Calculated properties

formula  symmetry  method  remark  result  experiment
Ga$_7$AuBa$_2$  #115  r2SCAN meta-GGA  -  real relative permittivity (n² − k²) at 633 nm -3.0; imaginary part of the dielectric constant at a wavelength of 633 nm 24  -
Li2SmGdF8  I-4  HSE06 hybrid DFT  4f levels left out  computed energy gap 10.03 eV  -
VNb$_5$  #65  r2SCAN meta-GGA  -  ΔH$_f$ 0.02 eV/atom  -
WRu$_2$Ba$_4$O$_{12}$  #160  r2SCAN shifted to the HSE06 gap  -  long-wavelength refractive index 2.46; optical permittivity ε$_{opt}$ 6.06; index of refraction at 589 nm 2.97; birefringence in the long-wavelength limit 0.098; refractive-index anisotropy at 589 nm 0.113; direct absorption edge (α = 1 μm⁻¹) 2.10 eV  -
MnRhPtZn  F-43m  r2SCAN meta-GGA  metallic, and in good metals electrons carry most of the heat  K/G 2.71; speed of longitudinal sound waves 4.76 km s⁻¹; shear-wave speed c$_s$ 2.37 km s⁻¹; average sound velocity 2.66 km s⁻¹; Debye temperature 328 K; minimum lattice thermal conductivity κ$_{min}$ 0.91 W/mK  -
La2CoCuC  P4/mmm  r2SCAN meta-GGA  -  ε″ (interband, 3 eV) 9.5; ε″ (interband, 5 eV) 6.5  -
Ni$_{15}$MnAs$_4$  #123  r2SCAN meta-GGA  -  computed energy gap 0.00 eV  -
TiW  P21/m  r2SCAN meta-GGA  -  C$_{44}$ 53.5 GPa; C$_{55}$ 30.8 GPa; C$_{66}$ 74.3 GPa; C$_{15}$ -1.9 GPa; C$_{25}$ -0.8 GPa; C$_{35}$ -1.9 GPa  -
Nb$_5$S$_4$  #87  r2SCAN meta-GGA  metallic, and in good metals electrons carry most of the heat  electronic part of the thermal conductivity at 300 K derived from the electrical resistivity via the W–F law 7.2 W/mK; K/G 2.17; speed of longitudinal sound waves 6.03 km s⁻¹; shear-wave speed c$_s$ 3.22 km s⁻¹; average sound velocity 3.60 km s⁻¹; Debye temperature 414 K; minimum lattice thermal conductivity κ$_{min}$ 1.0 W/mK  -
Ca$_2$H$_3$I  #164  r2SCAN meta-GGA  -  volume 16.7 Å3/atom  -
Al$_5$Ba$_5$Sb  #187  r2SCAN meta-GGA  metallic, and in good metals electrons carry most of the heat  K/G 1.51; speed of longitudinal sound waves 3.69 km s⁻¹; shear-wave speed c$_s$ 2.19 km s⁻¹; average sound velocity 2.42 km s⁻¹; Debye temperature 227 K; minimum lattice thermal conductivity κ$_{min}$ 0.44 W/mK  -
KWO2F3  Imma  r2SCAN meta-GGA  -  principal component of the electric field gradient at the potassium site 2.29 ×10²¹ V/m²; asymmetry parameter η of the K EFG tensor 0.80; K NQCC (absolute value) 3.34 MHz; highest ν$_{NQR}$(K) 1.84 MHz; principal component of the electric field gradient at the tungsten site -16.6 ×10²¹ V/m²; asymmetry parameter η of the W EFG tensor 0.03  -
Cr$_2$W$_3$  #123  r2SCAN meta-GGA  -  magnetic moment 0.04 μB/atom  -
NbPrBa$_2$O$_6$  #14  r2SCAN meta-GGA  4f levels left out  computed rate of change of the minimum vertical gap with the natural logarithm of volume -2.93 eV; K 133 GPa  -
AuPtCl$_4$  #2  r2SCAN+rVV10  -  Au-site μ$_{spin}$ magnitude (incl. SOC) 0.37 μ_B  -
Ta$_2$O$_5$ (ditantalum pentoxide)  #63  HSE06 hybrid DFT  -  computed E$_g$^dir 4.82 eV; computed band gap in the presence of spin-orbit coupling 4.67 eV; computed smallest same-k valence-to-conduction gap with SOC 4.81 eV  Ta2O5 (Amm2): band gap = 4.0 eV (powder, diffuse reflectance); Ta2O5 (phase not stated): band gap = 3.9 eV